AuNiSb (space group F-43m), (110) surface, 6.4 Å film
functional: HISS+SOC
calculated band gap: 0.00 eV

beta-Al9Mn3Si, Pb_Al center (13-fold site), 1/18 substitution
functional: r2SCAN+rVV10
remark: doubtful: the moment doesn't fit the electron count, so bands are partly filled on this k-mesh
net spin moment of the cell: 10.79 μB
largest spin moment on one atom: 2.119 μB

PdPtZrMg(110) surface (space group #216), t_film = 6.9 Å
functional: DFT (r2SCAN)
remark: doubtful
density of states within about 0.2 eV of the Fermi level: 0.665 states/eV per atom

Rh4TiMg3(10-10) surface (space group #166), t_film = 3.8 Å
functional: hybrid DFT (HSE06)
work function: 3.98 eV

RbTeS2 (space group #1)
functional: MGGAC
remark: doubtful
hole mass (harmonic mean over directions): 1.106 m_e

LaOH(11-20) surface (space group #166), t_film = 8.0 Å
functional: HISS
calculated smallest direct gap: 4.294 eV

ordered Hf0.5Ti0.5WO4 (space group #44)
functional: DFT (PBEsol)
energy of formation: -2.55 eV/atom

ordered Mg0.4Cd0.6Te(100) surface (space group #44), t_film = 9.2 Å
functional: hybrid DFT (HSE06)
calculated smallest direct gap: 2.656 eV
lab value: Mg0.4Cd0.6Te (alloy, F-43m): band gap = 2.35 eV (film, 5 K)

CoNi2Cu (space group R-3m), (11-20) surface, 4.9 Å film
functional: DFT (PBEsol)
net moment: 0.77 μB/atom

ZnIn2Se2S2 (space group Cmm2)
functional: hybrid DFT (HSE06)
calculated band gap: 1.99 eV

tetragonal Pt2Si, Ag_Si center, 1/8 substitution
functional: hybrid DFT (HSE06)
remark: doubtful: it includes the strain energy of another functional's geometry
substitution energy: 3.27 eV

Si (space group C2/m), (001) surface, 12.5 Å film, hydrogen-capped
functional: DFT-LDA
ionization energy: 4.51 eV

CuAl2-type NiTa2 (space group #140), Ge_Ni center, Ge doping level: 25%
functional: DFT (PBEsol)
density of states within about 0.4 eV of the Fermi level: 0.810 states/eV per atom

spinel Mg2SiO4, Co_Si center, 1/8 substitution
functional: hybrid DFT (HSE06)
remark: doubtful: it includes the strain energy of another functional's geometry
substitution energy: 6.68 eV

ZnAcAsO(101) surface (space group #129), t_film = 3.8 Å
functional: BEEF-vdW
electron affinity: 2.74 eV

SnPd7Sb2 (space group #69), Cd_Sb center, 1/6 substitution
functional: SOGGA
density of states within about 0.4 eV of the Fermi level: 0.341 states/eV per atom